Computed values

Q: What does PBEsol give for TaCu2In (Fm-3m)?
A: The volume is 15.0 Å³/atom.

Q: What does HISS give for AlCo2Lu2 (No. 71) (remark: doubtful: it relaxed to a cell whose proportions differ from the given one's by over 8%)?
A: The volume is 17.1 Å³/atom.

Task: estimate the r2SCAN+D3(BJ)-ATM result for SrIrCuZn (R3m).
Answer: volume 20.9 Å³/atom

Q: What does PET-OMat-S (machine-learned potential) give for Cd2Mg3O5 (No. 166)?
A: The volume is 11.2 Å³/atom.

Q: What does EAM (force field) give for Cu5Ag (No. 123) (at 10 GPa)?
A: The volume is 12.0 Å³/atom.

Q: What does PBEsol give for Fe2LiIO6 (No. 146)?
A: The volume is 11.1 Å³/atom.

Q: What does MACE-MPA-0 (machine-learned potential) give for SbTaO4 (Pnc2)?
A: The volume is 14.0 Å³/atom.
Experimentally, SbTaO4 (Pnna) has a volume of 13.37 Å³/atom (diffraction).

Task: estimate the PET-OMat-S (machine-learned potential) result for Al2Rh3Y (No. 191).
Answer: volume 17.0 Å³/atom

Task: estimate the rev-vdW-DF2 result for CdS (No. 160).
Answer: volume 26.0 Å³/atom
In the lab, CdS (F-43m) shows a volume of 24.81 Å³/atom (diffraction).

Task: estimate the PET-OMAD-S (machine-learned potential) result for Y3MgO (No. 221).
Answer: volume 21.7 Å³/atom

Q: What does PET-OMAD-S (machine-learned potential) give for HgMgO2 (No. 59)?
A: The volume is 12.1 Å³/atom.

Task: estimate the BEEF-vdW result for Ag3PtLa2 (No. 25).
Answer: volume 25.2 Å³/atom